Calculated properties

When NaY$_2$FeO$_6$ in R$\bar{3}$ is calculated with PBEsol, the largest single-site spin moment (m$_{max}$) is 2.374 μ_B.

When EuPd$_2$Bi$_2$ in P4/nmm is calculated with PBE+U, the largest single-site spin moment (m$_{max}$) is 6.750 μ_B.

We ran PBEsol on HgMnSeTe in P3m1 and found that its largest single-site spin moment (m$_{max}$) is 4.178 μ_B.

We ran HSE06 on Sr$_2$TiRuO$_6$ in P4/mmm (at p = 1.5 GPa) and found that its largest single-site spin moment (m$_{max}$) is 1.433 μ_B.

When K$_3$CoF$_5$ in I4/mcm is calculated with PBE+U, the largest single-site spin moment (m$_{max}$) is 2.730 μ_B.

We ran PBEsol on NdNiPdAl$_3$ in P6$_3$/mmc (under biaxial strain of -1% in the (0001) plane) and found that its largest single-site spin moment (m$_{max}$) is 3.002 μ_B and its ⟨σ$_∥$⟩ (tension positive) is -2.081 GPa.

We ran r2SCAN on Y$_2$NiTiO$_6$ in P2$_1$/c and found that its largest single-site spin moment (m$_{max}$) is 1.660 μ_B.

Experiment gives unstrained CoCl2 (R-3m) an ordered moment of 3 μB (for Co, by neutron diffraction). We ran rev-vdW-DF2 on CoCl$_2$ in C2/m (same cell size and shape as FeCl$_2$) and found that its largest single-site spin moment (m$_{max}$) is 2.441 μ_B.

When Zr$_2$Mn$_3$Fe$_9$As$_7$ in P$\bar{6}$ is calculated with PBE, the largest single-site spin moment (m$_{max}$) is 2.130 μ_B.

When Co3Mn4O6F6 in I-43m is calculated with PBE+U, the largest single-site spin moment (m$_{max}$) is 4.390 μ_B.

Experimentally, BaMn2Bi2 (I4/mmm) has an ordered moment of 3.83 μB (ThCr2Si2-type, single crystal, for Mn, 4 K, single-crystal neutron diffraction). When BaMn$_2$Bi$_2$ in I4/mmm is calculated with PBEsol, the largest single-site spin moment (m$_{max}$) is 3.700 μ_B and the average DOS within approximately ±0.2 eV of the Fermi level is 0.134 states/eV per atom.

We ran r2SCAN on WVSe$_2$Te$_2$ in P$\bar{6}$m2 and found that its largest single-site spin moment (m$_{max}$) is 1.222 μ_B.